First-principles data

crystal & space group & case & functional & computed band gap E$_g$ [eV] & measured \\
\hline
tetragonal CoPtSn$_4$ & P4/mmm & - & DFT-PBEsol & 0.00 & - \\
rhombohedral BiAsSe$_2$Te & R3m & same cell size and shape as BiSbSe$_2$Te & PBE0@PBE & 1.25 & - \\
rhombohedral Ba$_2$PCl & R-3m & - & HSE06@PBE & 1.70 & - \\
Ni4SiGe3 & Pm & -2% biaxial strain in the (001) plane & DFT-PBEsol & 0.00 & - \\
rock-salt tin telluride & Fm-3m & - & TASK & 0.48 & band gap 0.2 eV \\
monoclinic Sn$_2$GeSi & C2/m & - & LAK & 0.00 & - \\
Na3LiS4 & P-3m1 & -1.2% biaxial strain in the (0001) plane & HSE06@PBE & 2.32 & - \\
rock-salt cerium monotelluride & - & - & DFT-PBEsol & 0.00 & - \\